Calculated properties

[PBE] MnAg2F6 (space group P-3m1): volume = 13.3 Å³ per atom
[r2SCAN] NaAgPb2 (space group Cmcm): formation energy = -0.02 eV per atom
[r2SCAN+rVV10] NbAl2RbO6 (space group P-31m): density = 3.62 g/cm³, energy above competing phases = 174 meV/atom, cohesive energy = 6.11 eV/atom
[r2SCAN+D4] Hg2IBr (space group I4mm): lattice energy = 133.9 kJ/mol, lattice energy without the dispersion term = 94.3 kJ/mol
[HSEsol] SnHgK2Te4 (space group I-42m): computed band gap = 1.13 eV
[PET-MAD corrected by r2SCAN] BeZnSi2O6 (space group C2), temperature: 1200: mean linear thermal expansion from 300 K to 1200 K in dynamics under a potential corrected by DFT = 1.5 10⁻⁶/K, largest less least expansion among the cell's axes, from 300 K to 1200 K, in dynamics under a potential corrected by DFT = 7.8 10⁻⁶/K, size of the mean linear thermal expansion from 300 to 1200 K = 1.5 10⁻⁶/K
[r2SCAN] Pt7Ir2B (space group R3m): magnetic moment = 0.00 μB per atom
[r2SCAN] MnCoBaOS2 (space group P21/m): volume = 21.0 Å³ per atom
[r2SCAN+rVV10] ordered Hg0.5Cd0.5Te (space group Pmc21): shear modulus = 13 GPa, Young's modulus = 35 GPa
[r2SCAN] Ni2TlSe2 (space group I4/mmm), no spin: density = 7.92 g/cm³, cohesive energy = 3.58 eV/atom, states at Fermi level = 0.90 per eV per atom
[r2SCAN+rVV10] TlO (space group R-3m): density = 11.20 g/cm³, energy above competing phases = 27 meV/atom, cohesive energy = 3.37 eV/atom
[r2SCAN+rVV10] Ce3Cu3Sb4 (space group I-43d) (remark: the magnetic order is undecided): largest atomic moment = 0.98 μB, magnetisation = 0.15 T, lead of parallel spins over the best other order = 0.0 meV per magnetic atom
[r2SCAN+rVV10] VTi2AgSe6 (space group P-31m), element: Ag: computed band gap with all the Ag removed = 0.00 eV
[HSE06] BiK5O5 (space group C2/m): computed least direct gap = 2.39 eV
[r2SCAN] Rb7Cs2Br9 (space group Amm2): computed least direct gap = 4.28 eV
[PBEsol+DMFT at 600 K] Mg5CoO6 (space group C2/m), double counting: following, kelvin: 600: magnetic ions' share of the states at the poorer edge of the gap by DMFT, taken as 0 if there is no gap or a wide band sets it = 74 %, mean lasting moment of the Co atoms by DMFT = 2.9 μB
[r2SCAN] Ni9Fe3Cr2P7 (space group P-6): formation energy = -0.49 eV per atom
[r2SCAN] BiCl3 (space group P63/m): density = 4.90 g/cm³, energy above competing phases = 27 meV/atom, cohesive energy = 2.67 eV/atom; vs lab value: BiCl3 (Pna21): density 4.75 g/cm³ (given as specific gravity), cohesive energy 951.2 kJ/mol (298 K, enthalpy of atomisation at 298.15 K)
[HSE06] double perovskite InAgCs2Br6: computed band gap = 1.18 eV; vs lab value: optical gap 2.36 eV (powder, diffuse reflectance)
[r2SCAN] Pd6BeZn2Tl (space group P4/nmm): formation energy = -0.46 eV per atom
[PBE] ReGd2B6 (space group Pmma): bulk modulus = 196 GPa
[r2SCAN] GdPb2LiS4 (space group I4/mmm): formation energy = -1.32 eV per atom
[r2SCAN+rVV10] WCs2S4 (space group Ama2): density = 3.80 g/cm³, energy above competing phases = 68 meV/atom, cohesive energy = 4.33 eV/atom
[PBE] Cu4Ti (space group I4/m): formation energy = -0.09 eV per atom; vs lab value: Cu4Ti (Pnma): formation enthalpy -27.65 kJ/mol (calorimetry)
[rev-vdW-DF2] CuBr3 (space group P3121): volume = 27.6 Å³ per atom
[r2SCAN] NiTa4Si (space group P4/mcc): formation energy = -0.44 eV per atom
[r2SCAN] InFeNa2O4 (space group P2/m): density = 5.07 g/cm³, energy above competing phases = 57 meV/atom, cohesive energy = 4.35 eV/atom
[r2SCAN+U] UBiO4 (space group R-3m): computed least direct gap = 1.24 eV
[r2SCAN+rVV10] Cs2NbSeBr5 (space group I4mm): computed band gap = 1.45 eV
[r2SCAN] YbScAs (space group P-62m): volume = 22.2 Å³ per atom
[r2SCAN] Li3AsSe4 (space group I-42m): magnetic moment = 0.00 μB per atom
[r2SCAN] SrNaSb (space group P-62m): density = 4.03 g/cm³, energy above competing phases = -86 meV/atom, cohesive energy = 2.84 eV/atom